B2 RuTi, uniaxial strain ε = -1.5% along [111]
functional: r2SCAN meta-GGA
electronic density of states near the Fermi level (within about 0.2 eV): 0.233 states/eV per atom
⟨vF⟩: 7.011 10⁵ m/s
E_strain: 2.574 meV per atom
σ (uniaxial, tension positive): -3.697 GPa

FeCoPd6 in P4/mmm, -2.25% biaxial strain in the (001) plane
functional: HSE06 hybrid DFT
magnetic moment: 0.98 μ_B/atom

Sn6Mn in #63
functional: MACE-MPA-0 (machine-learned potential)
formation energy: 0.13 eV per atom

Ga3Ni4Mg in #166
functional: r2SCAN meta-GGA
formation energy: -0.37 eV per atom

Ba6Se4S in #12, (100) in-plane biaxial strain of -2%
functional: r2SCAN meta-GGA
E_strain: 6.037 meV per atom
⟨σ∥⟩ (tension positive): -1.185 GPa

SnY2Te4 in #8
functional: revM06
computed Eg^dir: 2.616 eV

Tl3AuTi4 in #123
functional: SCAN+rVV10
computed bandgap: 0.00 eV

Pd8Mn in #139, (110) in-plane biaxial strain of -1%
functional: r2SCAN meta-GGA
strain perpendicular to the (110) plane: 1.360 %

MoKBr6 in #166, cell parameters taken from RbMoBr6
functional: DFT (PBEsol)
computed bandgap: 0.00 eV

SnTi3O8 in #3
functional: GFN1-xTB (tight binding)
computed bandgap: 1.87 eV

Cs3SO4F in #215
functional: PBEsol+D3
conduction-band effective mass: 0.45 m_e

Rb4BeAsP in Cm
functional: r2SCAN meta-GGA
atomic volume: 37.4 Å³/atom

CBr2Se4 in #33
functional: r2SCAN meta-GGA
remark: doubtful: it includes the strain energy of another functional's geometry
formation energy: 0.07 eV per atom

BiInTlH in #156
functional: r2SCAN meta-GGA
remark: doubtful: it includes the strain energy of another functional's geometry
formation energy: 0.07 eV per atom

ZrHf2Ca2O8 in #12
functional: GW (G₀W₀@r2SCAN)
computed Eg^dir: 6.285 eV

Ca2WSeO8 in P2/c
functional: HSE06 hybrid DFT
computed Eg^dir: 5.847 eV

AlCo4Ti5 in #123, -3% (110) biaxial strain, out-of-plane dimension fixed
functional: DFT (PBEsol)
remark: doubtful
electronic density of states near the Fermi level (within about 0.2 eV): 1.081 states/eV per atom
electron spin polarization in an energy window around EF: 5.79 %
E_strain: 30.63 meV per atom

Sn2Co2Cu in #51, (100) in-plane biaxial strain of +0.8%
functional: PET-OMat-S (machine-learned potential)
E_strain: 1.500 meV per atom
⟨σ∥⟩ (tension positive): 1.909 GPa

GaAl3Se6 in #8, (001) in-plane biaxial strain of +1.5%
functional: MGGAC
computed Eg^dir: 3.280 eV

Cu2Ba2AsSbF2 in #99, +2.4% (001) biaxial strain, out-of-plane dimension fixed
functional: DFT (PBEsol)
electronic density of states near the Fermi level (within about 0.2 eV): 0.356 states/eV per atom
⟨σ∥⟩ (tension positive): 3.081 GPa

ZnNi4Sc in #216, (001) in-plane biaxial strain of +1.5%
functional: MACE-MPA-0 (machine-learned potential)
atomic volume: 13.1 Å³/atom

Hf2ZrSn2Se10 in P-3m1
functional: PET-MAD-S 1.6+D3(BJ) (machine-learned potential)
formation energy: -1.11 eV per atom

In3NiAl3Ge2 in P-62m
functional: r2SCAN meta-GGA
formation energy: -0.03 eV per atom

A15 RuCr3 in #223
functional: DFT (PBEsol)
isotropic Poisson ratio (VRH): 0.327
vL (polycrystal): 7.029 km s⁻¹
transverse acoustic velocity vT in polycrystalline form: 3.564 km s⁻¹
ΘD (elastic): 520.4 K

CuAgS3 in C2
functional: PBEsol+DMFT
largest screened d-shell local moment in the paramagnetic phase: 0.013 Bohr magnetons
maximum instantaneous local moment of a d shell: 0.345 Bohr magnetons
quasiparticle mass enhancement: 1.001

WCr2PtC in P4/mmm
functional: TM
formation energy: -0.05 eV per atom

Cd7STe6 in #119, cell parameters taken from Hg7STe6
functional: PBEsol+D3
conduction-band effective mass: 0.05 m_e

AlGa5N2As4 in #8
functional: PET-OMAD-S (machine-learned potential)
bulk modulus: 83 GPa

alpha-Mg2C3
functional: HSE06 hybrid DFT
computed bandgap: 2.45 eV

Sn4S5Te3 in #156, uniaxial strain ∥ [1-100]: +2%, transverse dimensions constant
functional: HSE06+D3(BJ)
computed bandgap: 0.00 eV

chalcopyrite SnCdAs2, (110) in-plane biaxial strain of -0.75%
functional: DFT (PBEsol)
reflectance at 589 nm: 38.59 %
index of refraction at 589 nm: 3.401
extinction coefficient k at 589 nm: 1.668
index of refraction at 193 nm: 1.063
extinction coefficient k at 193 nm: 2.315
measured: unstrained SnCdAs2 (I-42d): refractive index = 3.7 (experimental value quoted from a compilation)

Al2TaC2 in Immm
functional: r2SCAN+SOC
computed bandgap: 0.00 eV